DFT results

crystal; space group; system; method; remark; theoretical band gap [eV]; expt.
vacancy-ordered double perovskite SnRb2Cl6; -; -; SCAN; -; 3.0; optical gap 4.42 eV (powder, diffuse reflectance)
TiSiC2; P-4m2; biaxial ε∥ = -1.6%, (110) plane; HSEsol; doubtful: the step to a band edge, which was taken from another method's bands, may not hold here; 1.5; -
indium aluminum phosphide InAlP2; P-4m2; uniaxially strained by +0.8% along [110]; HSE; -; 2.3; In0.5Al0.5P (zincblende random alloy, F-43m): smallest direct gap 2.6 eV (film, low-temperature optical absorption)
SiSn; P-6m2; -; WC; doubtful: the gap is so narrow that the bands may be crossed or inverted; 0.1; -
TiSiO4; F-43m; -; LAK; -; 4.6; -
chalcopyrite AlGaAs2; -; -; HSE03; -; 1.9; -
α-LiAlO2; R-3m; +2.25% shear strain between [0001] and [1-100]; HSE06@PBE; -; 8.3; -
Al2PSb; P-4m2; ε = +2% along [100], all other strain components zero; PBEsol0; -; 1.8; -
intermetallic RuAl6; R-3; -; GGA-PBEsol; -; 0.0; -
zinc-blende AlAs; F-43m; at 2 GPa; GW (G0W0@PBEsol); -; 1.9; AlAs (F-43m) at ambient pressure: band gap 2.13 eV (indirect)
magnesium zinc oxide MgZnO2; P-6m2; uniaxially strained by -2% along [1-100]; HSE06@PBE; -; 3.0; Mg0.5Zn0.5O (alloy): band gap 4.5 eV (film, metastable solid solution)
Cs2HgO2; I4/mmm; -; GLLB-SC; -; 4.5; -
intermetallic Mg3Al5; Amm2; -; r²SCAN; -; 0.0; -
intermetallic Li2RhIn; F-43m; -; LDA; -; 0.0; -
cubic Sr2Si; Fm-3m; -; HSE06@PBE; -; 0.8; -
2H-SnS2; P-3m1; -1.5% uniaxial strain along [1-100]; HSE06@PBE; doubtful: the step to a band edge, which was taken from another method's bands, may not hold here; 2.0; unstrained SnS2 (hexagonal, P-3m1): band gap 2.3 eV
ScAlN2; P-4m2; -0.75% biaxial strain in the (100) plane; HSEsol; -; 3.3; -
zinc-blende GaP; F-43m; +1% biaxial strain in the (001) plane, other dimensions held; HSE06@PBE; -; 2.2; unstrained GaP (F-43m): band gap 2.2 eV (surface-barrier photoresponse)
rock-salt BaTe; -; uniaxially strained by +1.5% along [110]; GW (G0W0@PBE); -; 2.5; -
Al2GaPAs2; P3m1; -; GGA-PBE; -; 1.3; -
hexagonal close-packed Re; -; P = 5 GPa; GGA-PBEsol; -; 0.0; Re (P63/mmc) at ambient pressure: band gap 0 eV (a metal, no gap)
intermetallic Ta2Mo3; R-3m; -; PBE+SOC; -; 0.0; -
scandium indium nitride Sc3InN4; R-3m; -; LDA; -; 0.6; -
stishovite (SiO2); P42/mnm; uniaxially strained by -2.4% along [110]; GGA-PBEsol; -; 5.5; unstrained SiO2 (P42/mnm): optical gap 8.75 eV (single crystal, 290 K, optical absorption threshold)